First-principles data

r2SCAN meta-GGA predicts that CsHSb2MoO9 [P21/c] has a calculated smallest direct gap of 2.728 eV.
r2SCAN+D3(BJ) predicts that C₆H₆INO [P2₁] has a lowest optical phonon at the zone centre (negative if imaginary) of 27.23 cm⁻¹, a mean electronic relative permittivity of 3.085 and a long-wavelength refractive index (mean over directions) of 1.756.
SevenNet-l3i5 (machine-learned potential) gives InSiO₃ [P3̄1m] a lowest optical phonon at the zone centre (negative if imaginary) of 66.33 cm⁻¹.
LAK predicts that PtCoCu₂Al₆ [P3m1] has a density of states within about 0.2 eV of the Fermi level of 0.218 states/eV per atom.
SOGGA gives BaVNiAs₂ [I4̄m2] (moments aligned ↑↑↓) a density of states within about 0.4 eV of the Fermi level of 0.584 states/eV per atom, a spin polarisation near the Fermi level of 13.14 %, a largest spin moment on one atom of 1.113 μB and an energy relative to the parallel start of 4.588 meV per V atom.
r2SCAN meta-GGA gives TiVMo₂O₆ [R3] (+2% axial strain along [0001] at fixed cross-section) (remark: doubtful) a mean distance to the nearest neighbour of 2.030 Å, a shortest distance from Ti to its first shell of neighbours of 1.989 Å and a longest distance from Ti to its first shell of neighbours of 2.108 Å.
r2SCAN meta-GGA predicts that Tl₃AgH₄ [Imm2] has a density of 8.447 g/cm³, a mean distance to the nearest neighbour of 2.027 Å, a lattice constant a of 5.665 Å, a lattice constant c of 6.373 Å and a mean distance from the Tl site to its first shell of neighbours of 2.759 Å.
SevenNet-0 (machine-learned potential) predicts that Sr2Pd4ZnSi3 [P-4m2] (remark: without LO-TO splitting) has a highest zone-center phonon of 273 cm⁻¹.
r2SCAN meta-GGA gives ordered Zr₀.₅Hf₀.₅Si₀.₅Ge₀.₅ [Pmmm] a volume of 18.5 Å³ per atom.
optB88-vdW predicts that ReTe2 [P-6m2] (remark: doubtful: it includes the strain energy of another functional's geometry) has a formation energy of 0.28 eV per atom.
DFT (PBEsol) predicts that CsAuC₂ [P4₂/mmc] (remark: without LO-TO splitting) has a highest zone-center phonon of 2002 cm⁻¹. In experiments on CsAuC2 (P4/mmm), the highest zone-centre phonon is 1993 cm⁻¹ (powder, Raman).
r2SCAN meta-GGA gives AuCuZn₂ [Pmmn] (-0.8% (001) biaxial strain) a density of states within about 0.2 eV of the Fermi level of 0.278 states/eV per atom.
HSE12s predicts that VNi₂Se₆ [C2/m] (lattice parameters set to VNi₂Te₆ values) has a largest spin moment on one atom of 2.039 μB.
DFT (PBEsol) gives Mn2CrGaO6 [R3] a largest spin moment on one atom of 3.853 μB.
vdW-DF2 predicts that Hf₃Fe₄In [R3̄m] has a density of states within about 0.2 eV of the Fermi level of 1.056 states/eV per atom.
DFT (PBEsol) gives L12 TaCo3 [Pm-3m] (+3% uniaxial strain along [111], other dimensions held) a density of states within about 0.2 eV of the Fermi level of 1.062 states/eV per atom, a mean Fermi velocity of 2.395 10⁵ m/s, an energy relative to the unstrained cell of 15.83 meV/atom and a uniaxial stress, positive in tension of 14.24 GPa.